First-principles data

Ni2Cu3 in C2/m, (001) surface, 8.0 Å film by DFT (PBE) -> WF 4.46 eV
orthorhombic germanium(II) sulfide in Pnma, ultrathin sheet, 3 layers by HSE06@PBE -> theoretical energy gap 1.92 eV [experiment: GeS (Pnma): band gap 1.6 eV (nanostructure, 60 layers, absorption edge)]
ordered W$_{0.5}$Mo$_{0.5}$Te$_2$ in Pmn2$_1$, ultrathin sheet, 4 layers by PBE+D3(BJ) -> N(E$_F$) 0.236 states/eV per atom
NbTaNa$_2$O$_6$ in R3, neutral Ta self-interstitial (Ta$_{\mathrm{i}}$), 40-atom cell, from the pure elements by RPBE (remark: doubtful: it includes the strain energy of another functional's geometry) -> energy of formation 2.99 eV